| Crystal | Space group | System | Theory | Remark | Result | expt. |
|---|---|---|---|---|---|---|
| chalcopyrite silver gallium diselenide | #122 | - | PBEsol | - | enthalpy of formation -0.41 eV/atom | formation enthalpy = -239.4 kJ/mol (298 K, EMF) |
| KNaC2 | Pnma | (010) surface, 5.4 Å film | r²SCAN | - | surface energy 0.42 J m⁻² | - |
| Ba2MgF6 (100) | #139 | 6.0 Å thick layer | r²SCAN | - | E_vac − E_CBM 1.22 eV | - |
| Zn3Ga2Se6 | #146 | neutral V_Ga defect (site 1 of 2), 44-atom supercell | r²SCAN | - | mean outward NN displacement Δr around the defect -0.120 Å; largest atomic shift in the host crystal 0.171 Å | - |
| Be3Zn4Te7 | R3m | - | r2SCAN0 | - | theoretical largest energy gap near the Fermi level 3.485 eV; theoretical gap between the highest occupied and lowest unoccupied levels 3.485 eV | - |
| MgZnO2 (100) | #51 | 19.1 Å thick layer | HSE12 | - | E_vac − E_CBM 1.83 eV | - |
| TiCoGe | #62 | Al_Ge defect, 1/8 substitution | r²SCAN | - | energy of substitution 0.69 eV | - |
| Li4CuNCl2 (010) | #71 | 14.7 Å thick layer | r²SCAN | - | surface energy 0.41 J m⁻² | - |
| In2SnTeO8 (010) | #65 | 10.5 Å thick layer | HSE06 | - | E_vac − E_CBM 5.72 eV | - |
| Mg14InGa | #123 | neutral N_i defect, 64-atom supercell | SG4 | doubtful | density of electronic states g(E) within roughly 0.4 eV on either side of the Fermi level 0.378 states/eV per atom | - |
| KCr3O8 | #2 | neutral O_i defect, 36-atom supercell | SCAN+rVV10 | - | net spin magnetic moment per cell 9.001 Bohr magnetons; max. atomic spin moment m_s 2.686 Bohr magnetons | - |
| Fe2Ir5Ni2 | - | (001) film, approximately 11 Å thick, indexed in the ordered unit cell, with Mn on the outermost Fe sites | PBEsol | - | magnetization M 0.65 μB per atom | - |
| Zr2SnPt3Se6Te6 | #8 | - | r2SCAN+D3(BJ) | - | average volume per atom 25.5 Å³ per atom | - |
| Sr4PbO5 | #79 | - | r2SCAN0 | - | theoretical largest energy gap near the Fermi level 4.722 eV; theoretical gap between the highest occupied and lowest unoccupied levels 4.722 eV | - |
| Ba3SrCu2Si4O14 | #8 | - | MACE-MPA-0 (machine-learned potential) | - | enthalpy of formation -2.71 eV/atom | - |
| orthorhombic cadmium orthostannate | - | C_O defect (5-fold site), 1/16 substitution | PBEsol+D3 | - | theoretical gap between the highest occupied and lowest unoccupied levels 0.000 eV | - |
| Zn2HfO4 | #55 | - | SevenNet-0 (machine-learned potential) | - | bulk elastic modulus 150 GPa | - |
| CuAlSSe | #9 | Zn_Al defect, 1/10 substitution | r²SCAN | - | unit-cell parameter a 7.709 Å; lattice parameter b 7.709 Å; c-axis length 6.595 Å; average bond length at the dopant site (4 nearest neighbors) 2.380 Å; volume change per atom 0.189 % | - |
| Nb3Ge2 | P4/mbm | (100) surface, 13.6 Å film | LDA | - | E_vac − E_F 4.50 eV | - |
| Pd2Au16In9 | Cm | middle pair | BEEF-vdW | - | density of electronic states g(E) within roughly 0.4 eV on either side of the Fermi level 0.326 states/eV per atom | - |
| Lu2CCl2 | R-3m | sheet, 2 layers | LDA | - | electron effective mass m* 0.29 m_0 | - |
| CoCu4 | - | (0001) film, ~10 Å thick ({111} of the parent cubic lattice), outermost Cu replaced by Ag | WC | - | magnetization M 0.32 μB per atom | - |
| TiCu7Al5 | #5 | Zn_Al defect (next to 6 Cu), 1/10 substitution | r²SCAN | - | energy of substitution 0.52 eV | - |
| La5GaSe4 | #87 | - | N12 | doubtful: it includes the strain energy of another functional's geometry | enthalpy of formation -1.65 eV/atom | - |
| calcium nitride hydride | #166 | - | r²SCAN | - | average volume per atom 16.0 Å³ per atom | Ca2NH (Fd-3m): volume = 16.28 Å³/atom (293 K, diffraction) |
| Sr2Y2O5 | C2/m | - | HSE06+BSE | - | refractive index n at 589 nm with electron-hole interaction 2.042 | - |
| IrCo2Ni2Al5 | P4mm | (110) surface, 4.1 Å film | r²SCAN | - | spin polarisation near the Fermi level 0.30 %; max. atomic spin moment m_s 1.666 Bohr magnetons | - |
| Ga2Al5N7 (001) | #12 | 12.8 Å thick layer | PBEsol | - | E_vac − E_CBM 3.35 eV | - |
| Cr4TiSe8 | #164 | - | r²SCAN | - | unit-cell parameter a 7.227 Å; c-axis length 5.969 Å | - |
| Co3Ni5 | Pmm2 | neutral Co-on-Ni antisite (site 5 of 5), 32-atom cell | r²SCAN | - | density of electronic states g(E) within roughly 0.4 eV on either side of the Fermi level 1.026 states/eV per atom; spin polarisation near the Fermi level -73.88 %; net spin magnetic moment per cell 37.95 Bohr magnetons; max. atomic spin moment m_s 1.973 Bohr magnetons | - |
| NiGeO3 (0001) | #148 | 13.6 Å thick layer | r²SCAN | - | magnetization M 0.40 μB per atom | - |
| Mg8ScPt6 | R-3 | - | PET-OMAD-S (machine-learned potential) | - | elastic stiffness coefficient c44 38.13 GPa; ν (Hill average) 0.310; v_L (polycrystal) 4.141 km/s; transverse wave speed c_T in a polycrystalline solid 2.171 km/s; θ_D from elastic constants 273.6 K | - |